DFT results

compound	symmetry	case	theory	cell volume per atom [Å³ per atom]	experiment
D019 WIr3	P6_3/mmc, no. 194	-	LDA	14.0	volume 14.35 Å³/atom (diffraction)
Sc2InTe2S2	C2/m, no. 12	-	GGA-PBEsol	25.9	-
Ga5N3As2	R3m, no. 160	+1% biaxial strain in the (10-10) plane	HSE06	15.7	-
Pb2GeSSe2	Imm2, no. 44	-	vdW-DF	29.3	-
VTa2N3	R32, no. 155	-	HSE06	10.0	-
Cd3HgS2Te2	P3m1, no. 156	-	HSE06	30.3	-
hcp Al	P63/mmc	-1.6% uniaxial strain along [0001]	MS2	16.3	unstrained Al (Fm-3m): volume 16.60 Å³/atom (diffraction)
1T-HfTe2	P-3m1, no. 164	-	vdW-DF-cx	29.1	-
Li6NBr3	P-3m1	-	GGA-PBEsol	15.9	Li6NBr3 (Fm-3m): volume 17.59 Å³/atom (diffraction)
BaRuPb2O6	R-3, no. 148	-	GGA-PBEsol	15.6	-
Zr2TiVAs2	Immm	-	LDA	16.3	-
Ba3SrAg4Se6	Cm, no. 8	-	GGA-PBEsol	26.6	-